At the PBEsol level, a (11$\bar{2}$0) slab of Sn$_{4}$GeSeTe$_{4}$ [#160] (t$_{film}$ = 6.5 Å) shows an ionisation energy of 4.51 eV.
According to r2SCAN, a neutral O vacancy in ilmenite NiTiO3 [R-3] (40-atom cell) (remark: not the ground state) has a net spin magnetic moment per cell of 14 μ_B and a largest local spin magnetic moment μ$_{spin}$ of 1.596 μ_B.
According to r2SCAN, Sn$_{5}$Si$_{3}$ [#215] has a VRH shear modulus G of 36.17 GPa, a Young's modulus (Voigt–Reuss–Hill average) of 89.53 GPa, a Γ-point frequency of the computational cell's topmost phonon branch of 333.0 cm-1 and a ΔE$_{mix}$ vs. Fd$\bar{3}$m Si and Fd$\bar{3}$m Sn of 142.0 meV per atom.
At the PBEsol level, the (11-20) surface of TaWMo [P3m1] (11.3 Å film) shows a density of states within about 0.2 eV of the Fermi energy of 0.664 states/eV per atom.
At the PBEsol level, a (0001) slab of Cu$_{2}$HfP$_{2}$ [#164] (t$_{film}$ = 12.1 Å) shows an average nearest-neighbor distance of 2.318 Å, a distance between the top and bottom atomic planes of the slab of 9.767 Å and a shortest nearest-neighbor distance of 2.190 Å.
According to PBEsol, Zr2CN [P4/nmm] has a volume per atom of 12.3 Å3/atom.
At the PET-MAD-S 1.6 (machine-learned potential) level, ZnGePAs [R3m] shows an elastic stiffness constant C$_{44}$ of 34.06 GPa.
At the PBE level, IrNiSi$_{2}$ [#26] shows a length of lattice vector a of 3.307 Å, a b of 5.974 Å, a unit cell dimension c of 5.427 Å, a crystallographic density D$_{x}$ of 9.512 g/cm^3, an average nearest-neighbor distance of 2.346 Å and a shortest nearest-neighbor distance of 2.321 Å.
According to PBE+D3(BJ), a two-dimensional (2D) nanosheet of Bi$_{2}$SSe$_{2}$ [#166] (1-layer slab) has a calculated E$_{g}$^dir of 1.262 eV.
According to LDA, LaCe$_{2}$Ir$_{9}$ [#160] has a calculated band gap of 0.00 eV.
According to HSE06, a sheet of MoS2 has a calculated width of the largest electronic gap close to E$_{F}$ of 2.209 eV and a calculated gap between the highest occupied and lowest unoccupied levels of 2.209 eV.
According to GFN1-xTB (tight binding), the Si$_\text{Ge}$ defect (site 5 of 7) in Ge$_{7}$C [#156] (1/28 substitution) (remark: doubtful: the cells may differ in a second way, such as a distortion that only some of them made, so their differences needn't come from the stated change) has a density of states within about 0.4 eV of the Fermi energy of 0.228 states/eV per atom.
According to PBE, a (001) slab of face-centered cubic In (t$_{film}$ = 9.2 Å) has a work function of 4.02 eV. Experiment gives In (I4/mmm) a work function of 4.2 eV (clean surface in vacuum).
At the WC level, inverse perovskite Sr$_{3}$PbO shows a volume per atom of 26.9 Å3/atom. Experiment gives Sr3PbO (Pm-3m) a volume of 27.32 Å³/atom (diffraction).
At the r2SCAN+D3(BJ) level, the V$_\text{Ga}^{0}$ defect (site 4 of 4) in Ga$_{4}$Se$_{3}$S [#156] (simulation box of 32 atoms) (remark: doubtful: the moment doesn't fit the electron count, so bands are partly filled on this k-mesh) shows a net spin magnetic moment per cell of 0.556 μ_B and a largest local spin magnetic moment μ$_{spin}$ of 0.047 μ_B.
According to MACE-MPA-0 (machine-learned potential), the Mg$_\text{In}$ defect in In$_{2}$Ge$_{2}$O$_{7}$ [#227] (1/8 substitution) has a substitution energy of -1.59 eV.